Simulation summary

formula  symmetry  system  functional  remark  result  measured
InSb  P63/mmc  -  SevenNet-l3i5 (machine-learned potential)  -  volume 29.6 Å³ per atom  InSb (F-43m): volume = 33.98 Å³/atom (diffraction)
FeRu2  #139  -  GAM  -  volume 13.4 Å³ per atom  -
PbHfO3  #194  -  GGA-PBEsol  -  mean electron effective mass 0.45 electron masses  -
La2NiAgGe4  Amm2  -  mBEEF  doubtful: it includes the strain energy of another functional's geometry  formation energy -0.70 eV per atom  -
C2N2O  #64  -  PBEsol0  -  theoretical smallest direct gap 7.282 eV; median energy of the optical transitions 11.13 eV  -
Fe2TlTe3  Cmcm  spins up-down-up-down  HSEsol  -  net magnetic moment 0.00 μB per atom  -
CuScS2  #122  -  BEEF-vdW  -  formation energy -1.23 eV per atom  -
InGa5P2Bi4  P3m1  -  GGA-PBEsol  -  volume 28.4 Å³ per atom  -
In5GaAl2N2P6  #8  ε_[001] = +2%, uniaxial  MACE-MPA-0 (machine-learned potential)  -  volume 21.7 Å³ per atom  -
C4H4GaI3N2  #2  biaxially strained by -1.2% in the (010) plane  r2SCAN+D3(BJ)  doubtful  hole mass (harmonic mean over directions) 1.948 m_e  -
monoclinic NaNiO2  -  -  r²SCAN  -  lattice constant a 5.325 Å; lattice constant b 2.828 Å; lattice constant c 5.537 Å; density 4.843 g/cm³; mean distance to the nearest neighbour 2.001 Å; β of the conventional cell 110.8 °  a = 5.321, b = 2.844, c = 5.582 Å (powder diffraction, on the paper's own axes), density = 4.72 g/cm³ (monoclinic low-temperature form)
K3NaAu2Sb2  Pm  -  DSH  -  theoretical band gap 1.44 eV  -
MgZn5S4Se2  P3m1  at 3 GPa  PET-OMat-S (machine-learned potential)  -  volume 20.8 Å³ per atom  -
SnBrI  #62  -  r2SCAN+rVV10  -  mean electron effective mass 0.44 electron masses  -
MnNiV2O7  #5  uniaxial [001] strain of -4.5%, laterally clamped  r2SCAN+rVV10  not the ground state  net magnetic moment 0.64 μB per atom  -
BaMgAu  #129  -  mBEEF  -  density of states within about 0.2 eV of the Fermi level 0.716 states/eV per atom  -